Simulation summary

In experiments on SiO2 (phase not stated), the mean surface energy is 0.287 J/m² (surface free energy in vacuo). With DFT-PBEsol, we obtain for the (110) face of orthorhombic tridymite (silica) (C222$_1$) (slab thickness = 8.8 Å) (remark: doubtful: it includes the strain energy of another functional's geometry) a surface energy σ of 1.56 J/m².

Calculations on the (110) face of Ni$_2$LaSiGe (I4mm) (slab thickness = 4.1 Å) with DFT (LDA) yield a work function of 4.05 eV.

Calculations on Sn$_2$SiGeO$_8$ (Immm) with DFT-PBE yield a theoretical E$_g$ of 0.77 eV.

With PBE+D3(BJ), we obtain for Ga$_2$In$_2$SSe$_3$ (Cm) a harmonic mean of the directional hole effective masses of 0.180 m_0.

Calculations on CoMnP (Pnma) with PBE+D2 yield an electronic DOS in a window of about ±0.4 eV centered on the Fermi energy of 0.512 states/eV per atom, a spin polarization around the Fermi energy of -16.65 % and a maximum site-projected spin moment of 2.528 Bohr magnetons.

Experiment gives undoped Rb2SnCl6 (Fm-3m) an optical gap of 4.42 eV (powder, diffuse reflectance). Calculations on Bi$_\text{Sn}$ in vacancy-ordered double perovskite rubidium hexachlorostannate (Fm-3m) (1 out of 4) with HSE06@PBE yield a theoretical width of the largest electronic gap close to E$_F$ of 2.357 eV, a theoretical highest occupied to lowest unoccupied eigenvalue gap of 0.754 eV, a net spin magnetisation per cell of 1 Bohr magnetons and a maximum site-projected spin moment of 0.140 Bohr magnetons.

With DFT (LDA), we obtain for VNbTa$_4$N$_6$ (P3) a formation enthalpy of -1.52 eV atom⁻¹.

Calculations on S$_\text{i}^{0}$ in Sb$_4$S$_3$Te$_3$ (P-1) (supercell size: 30 atoms, reference: pure elements) with DFT (LDA) (remark: doubtful: it includes the strain energy of another functional's geometry) yield a defect formation energy of 1.57 eV.

Calculations on Ni$_\text{Cu}$ (next to 2 Co and 10 Cu) in Cu$_4$Co (C2/m) (x_Ni = 4.17%) with DFT-PBEsol yield an a of 8.321 angstrom, a length of lattice vector b of 2.470 angstrom, a lattice parameter c of 6.150 angstrom, a mean distance between the dopant and its 12 nearest neighbours of 2.497 angstrom and a change in average atomic volume of -0.342 %.

With PET-MAD-S 1.6 (machine-learned potential), we obtain for As$_\text{i}^{0}$ in CuPt-ordered Ga$_2$AsSb (R3m) (supercell size: 28 atoms, reference: pure elements) a defect formation energy of 2.73 eV.

With DFT (LDA), we obtain for K$_\text{Ba}$ in CuSrBaO$_2$Br (R3m) (1 out of 4) (remark: doubtful) a net spin magnetisation per cell of 1 Bohr magnetons.

As measured, the (110) surface of ZnSe (F-43m) has an electron affinity of 4.12 eV ((110) face, photoemission ionisation energy minus band gap). Calculations on the (110) face of zinc blende ZnSe (slab thickness = 12.2 Å) with DFT-PBE yield an electron affinity χ of 4.05 eV.